DFT results

[DFT (r2SCAN)] monoclinic LuPtF7 in P21/c, #14: formation enthalpy = -2.81 eV/atom
[DFT (r2SCAN)] tetragonal NdNiO2(1 0 1) slab in P4/mmm, #123: surface formation energy = 1.17 J m-2
[DFT (r2SCAN)] tetragonal TmMoO4 in I41/amd, #141 (remark: 4f moments left out): maximum on-site magnetic moment = 0.42 μB, volume magnetization μ0M = 0.00 T, FM stabilisation energy against the most favourable competing order = -13 meV per magnetic atom
[HSE06+D3] rhombohedral LuBiTe3 in R3m, #160: magnetic moment per atom = 0.00 μB/atom
[r2SCAN+rVV10, from the Fermi surface] In3Te2Se2 in R-3m: average unscreened plasma frequency = 3.27 eV
[hybrid DFT (HSE06)] orthorhombic Tb7Cu2Te2 in Imm2, #44 (remark: 4f moments left out; the magnetic order is undecided): maximum on-site magnetic moment = 0.11 μB, volume magnetization μ0M = 0.06 T
[hybrid DFT (HSE06)] monoclinic ZrS3 in P21/m, #11: theoretical band gap Eg = 1.99 eV [measured: band gap 1.91 eV]
[r2SCANh] Ba2Lu2O5 in Ima2: magnetic moment per atom = 0.00 μB/atom
[r2SCAN+rVV10] rhombohedral FeCo6 in R-3, #148: theoretical band gap Eg = 0.00 eV
[the Boltzmann equation for a metal (on r2SCAN's electron-phonon coupling, with PBEsol's spin-orbit correction)] tetragonal Ta4NbGe3 in I4/mcm, #140, spin-orbit: if heavy: ρph(300 K) = 42.96 μΩ cm, lowest principal value of ρe-ph at room temperature from r2SCAN with any correction for spin-orbit interaction = 40.25 μΩ cm, resistivity anisotropy ρ_max/ρ_min (r2SCAN, with any spin-orbit correction) = 1.23, electron λ_mfp (300 K, r2SCAN, any SOC correction applied) = 4.5 nm, electron Drude lifetime τD at room temperature from r2SCAN, with spin–orbit correction if any = 8.9 fs, line resistivity at 8 nm linewidth and 300 K (square cross-section, r2SCAN with any spin-orbit coupling correction) = 55.5 μΩ cm
[DFT (r2SCAN)] orthorhombic SrCa3Si4 in Pmm2, #25: modulus of rigidity (G) = 38 GPa, elastic modulus = 93 GPa
[hybrid DFT (HSE06)] monoclinic CaLu2Te4 in P2/m, #10: theoretical band gap Eg = 1.22 eV
[DFT (r2SCAN)] ilmenite-type ZnGeO3 in R-3, temperature: 300, carriers: electrons, doping: 19: longitudinal modulus used as AMSET input = 287 GPa
[r2SCAN+rVV10] tetragonal Ag2CuAsTe4 in I-4, #82: density = 6.15 g/cm3, decomposition energy (negative if stable) = 52 meV per atom, cohesive energy of the solid = 2.92 eV/atom, density of states at the Fermi level = 0.18 per eV per atom
[r2SCAN+rVV10] tetragonal Y2SiTe(1 0 1) slab in I41/amd, #141: surface formation energy = 0.89 J m-2
[DFT (r2SCAN)] IrMoO6 in P21/c: cell volume per atom = 12.7 Å³ per atom
[HSEsol] Au2Ga2Te3Se in C2: theoretical band gap Eg = 0.22 eV
[hybrid DFT (HSE06)] hexagonal W3MoS8 in P-6m2, #187: theoretical band gap Eg = 1.37 eV [measured: Mo0.25W0.75S2 (alloy, P63/mmc): optical gap 1.9 eV (1 layer, reflectance contrast at room temperature)]
[DFT (r2SCAN)] orthorhombic Sc3RhZn2 in Cmmm, #65: bulk modulus K = 99 GPa
[DFT (r2SCAN)] perovskite CaMnO3 in Pnma, #62: density = 4.64 g/cm3, decomposition energy (negative if stable) = 5 meV per atom, cohesive energy of the solid = 5.39 eV/atom
[DFT (r2SCAN)] trigonal Ba3FeTa2O9(0001) slab in P-3m1, #164: surface formation energy = 0.90 J m-2
[hybrid DFT (HSE06)] rhombohedral Nd2Ga2Se in R-3m, #166: cell volume per atom = 24.2 Å³ per atom
[DFT (r2SCAN)] ZrCoGa in P-62m, (30-32) surface: surface formation energy = 1.99 J m-2
[DFT (r2SCAN)] hexagonal ScHfPd6 in P63/mmc, #194: bulk modulus K = 177 GPa